formula, symmetry, case, theory, remark, result, expt.
BP, P-6m2, -, r2SCAN meta-GGA, doubtful: it includes the strain energy of another functional's geometry, ΔE relative to the ZB phase 1457 meV/atom, -
In3AlGaN2P3, Cm, -, DFT (PBE), -, V/N 19 Å3/atom, -
Zr2Nb3C2N3, Cm, "+4.5% uniaxial strain along [100], other dimensions held", DFT (PBEsol), -, DOS at E_F 0.361 states/eV per atom; energy difference ΔE with respect to the unstrained lattice 31.61 meV/atom; σ_uniaxial (tensile > 0) 19.02 GPa, -
VReS4, -, "freestanding sheet, +3% uniaxial strain along a shortest lattice vector", DFT (PBE), -, ionization potential (IP) 5.6 eV, -
HfZr3O8, Pmm2, +1% biaxial strain in the (010) plane, DFT (PBE), -, energy difference ΔE with respect to the unstrained lattice 1.637 meV/atom; average in-plane stress (tensile positive) 2.224 GPa, -
Rb4HfPtBr12, P-3m1, -, SevenNet-0 (machine-learned potential), -, second-order elastic constant C11 19.58 GPa; second-order elastic constant C12 8.92 GPa; second-order elastic constant C13 3.91 GPa; second-order elastic constant C33 12.00 GPa; second-order elastic constant C44 0.28 GPa, -
ZrTaPtZn, P4mm, -, PW91+SOC, -, calculated electronic band gap 0.0 eV, -
cubic SrTiO3, -, +2.4% uniaxial strain along [110], r2SCAN meta-GGA, -, effective mass of electrons 0.60 m₀, "SrTiO3 (Pm-3m): electron mass = 1.5 mₑ (a cyclotron mass, at a low temperature, by quantum oscillations, on electron-doped single crystals)"